Formula & Symmetry & Case & Method & Calculated electronic band gap [eV] & experiment \\
\hline
CdSnO2 & P4mm & - & PBE+D3(BJ) & 0.49 & - \\
Be3ZnO4 & Pm, no. 6 & - & HSE06@PBE & 5.70 & - \\
indium monosulfide & P63/mmc, no. 194 & - & B3LYP & 1.91 & InS (orthorhombic, Pnnm): band gap 2.11 eV (single crystal, 10 K, optical absorption) \\
rock-salt hafnium carbide & - & +1.5% strain along [001], no Poisson relaxation & WC & 0.00 & - \\